Ba2ZrTiO6 (space group P4mm) / HSE06 hybrid DFT / energy relative to competing phases -1 meV/atom
ScAlF6 (space group P312) / r2SCAN meta-GGA / slope of wavenumber versus pressure for the highest mode at the Brillouin zone centre 5.03 cm⁻¹ per GPa / mode Grüneisen parameter of the highest-frequency zone-center phonon 0.57 / pressure-induced shift rate of the highest-frequency Raman peak 5.03 cm⁻¹ per GPa / γ_min for Γ-point modes with ω > 50 cm⁻¹ -0.24 / bulk modulus from hydrostatic compression 71 GPa / highest Γ-point phonon frequency without LO–TO splitting 623 cm^-1
Li2TeI6 (space group R-3) / r2SCAN+rVV10 / formation energy -0.70 eV per atom
SbP (space group Fm-3m) / r2SCAN, from the optical spectrum / Drude plasma energy ħω_p 5.85 eV
Na2CuH4 (space group I4/mmm) / r2SCAN meta-GGA / density 2.65 g cm⁻³ / energy of cohesion 2.30 eV per atom / total density of states (TDOS) at EF 0.179 per eV per atom
SrSn2Se4 (space group Ama2) / r2SCAN+rVV10 / volume per atom 30.5 Å^3/atom; vs experiment: SrSn2Se4 (Fdd2): volume 28.99 Å³/atom (293 K, diffraction)
alpha-LaS2 / r2SCAN meta-GGA / highest hole effective mass in any crystal direction 6.63 m0 / VB1–VB2 splitting at the VBM 0.00 eV / minimum CB to CB+1 separation ΔE_min around the CBM 1.16 eV / smallest energy separation to the next band among states near the valence band maximum 0.00 eV / p-type Fermi surface complexity factor Nv*K* 6.6
Ca2Pd (space group I4/mmm) / r2SCAN meta-GGA / density 3.64 g cm⁻³ / energy relative to competing phases 63 meV/atom / energy of cohesion 3.23 eV per atom / total density of states (TDOS) at EF 0.51 per eV per atom
Ba2PdH4 (space group I4/mmm) / r2SCAN meta-GGA / formation energy -0.62 eV per atom
Ba3Ti3O6(BO3)2 (space group P-62m) / r2SCAN meta-GGA / net magnetic moment μ 0.00 μ_B/atom
NaLi3Zn2Cl8 (space group P1) / r2SCAN+rVV10 / energy relative to competing phases 37 meV/atom
FePdH (space group R3m) / r2SCAN meta-GGA / density 9.18 g cm⁻³ / energy of cohesion 3.67 eV per atom / total density of states (TDOS) at EF 0.53 per eV per atom
CaNi3Ga2 (space group P6/mmm) / r2SCAN meta-GGA / volume per atom 14.8 Å^3/atom
CaBe2As2 (space group P-3m1) / r2SCAN+rVV10 / density 3.95 g cm⁻³ / energy of cohesion 3.99 eV per atom
TaTc2Be (space group Fm-3m) / r2SCAN meta-GGA / net magnetic moment μ 0.00 μ_B/atom
Li2TiN2 (space group P-3m1) / optB86b-vdW / net magnetic moment μ 0.00 μ_B/atom
CuTaCl6 (space group R3) / r2SCAN meta-GGA / density 3.79 g cm⁻³ / energy relative to competing phases 35 meV/atom / energy of cohesion 3.77 eV per atom
PtIrSe4 (space group P2/m) / r2SCAN meta-GGA / spin polarization of the current (negative for minority spin) 0.0 % / lowest intraband plasma frequency over all polarization directions 2.96 eV / free-carrier plasma frequency along the direction where it is highest 4.17 eV / resistivity–mean free path product 23.9 10⁻¹⁶ Ω m² / resistivity × electron MFP, best axis 19.6 10⁻¹⁶ Ω m² / resistivity scaling figure of merit ρ0 × λ (worst axis) 35.4 10⁻¹⁶ Ω m²
Zr3Mo2Al3B (space group Cmcm) / r2SCAN meta-GGA / volume per atom 16.6 Å^3/atom
BaPtP (space group P213) / r2SCAN meta-GGA / volume per atom 23.6 Å^3/atom
RhBe2 (space group I4/mmm) / DFT (PBEsol) / minimum eigenvalue of the electron-phonon resistivity tensor ρe-ph at room temperature 8.49 μΩ cm / electrical resistivity anisotropy ratio (max/min) 1.22 / phonon-limited electrical resistivity at 77 K from the Ziman formula 1.02 μΩ cm / phonon-limited (1/ρ)(dρ/dT) at room temperature 0.43 % per K / Drude scattering time τ at room temperature 13.3 fs / Drude plasma frequency ωp from PBEsol 6.17 eV
YCu2Si2 (space group I4/mmm) / r2SCAN+rVV10, from the Fermi surface / directionally averaged Drude plasma energy 5.07 eV
BaBeCl4 (space group I-4) / r2SCAN+rVV10 / calculated band gap Eg 5.46 eV
GaSCl (space group Pmn21) / vdW-DF3-opt2 / volume per atom 23.4 Å^3/atom